Calculations on the (100) surface of Fe2Ge (space group I4/mmm) (7.6 Å film) with r2SCAN+rVV10 yield a vacuum work function of 4.1 eV. Calculations on neodymium tin oxide (space group Fd-3m, #227) with CAM-B3LYP yield a theoretical width of the largest electronic gap close to EF of 7.643 eV, a theoretical occupied-unoccupied gap of 7.643 eV and a max. atomic spin moment ms of 2.881 Bohr magnetons. When it is measured, the band gap is 3.5 eV (pyrochlore) and the ordered moment is 1.708 μB (pyrochlore, powder, for Nd, 0.06 K, quoted from earlier experiment). With PBEsol, we obtain for the (110) face of La2ScZn (space group P4mm, #99) (thickness t = 7.5 Å) a theoretical energy gap of 0.0 eV. Calculations on a W-on-vanadium substitution (W_V) in Ti3VC2 (space group P6_3/mmc, #194) (1 of 8 replaced) with PBEsol (remark: doubtful: the cells may differ in a second way, such as a distortion that only some of them made, so their differences needn't come from the stated change) yield a mean density of states in a window of roughly ±0.4 eV centred on EF of 0.707 states/eV per atom. With LDA, we obtain for ordered Mg0.5Zn0.5Se0.75Te0.25 (space group Cm, #8) a hole effective mass (harmonic mean over directions) of 0.310 m_0. With r²SCAN, we obtain for RhCu2Al3 (space group P4/mmm, #123) a formation energy of -0.5 eV/atom. With LDA, we obtain for the (001) face of Zr2Zn3 (space group Cmcm, #63) (thickness t = 8.4 Å) (remark: doubtful: it includes the strain energy of another functional's geometry) a surface energy of 2.2 J/m². With r²SCAN, we obtain for Pt9InSn2 (space group P4/mmm, #123) a lattice parameter a of 4.023 angstrom and a c-axis lattice parameter of 12.04 angstrom.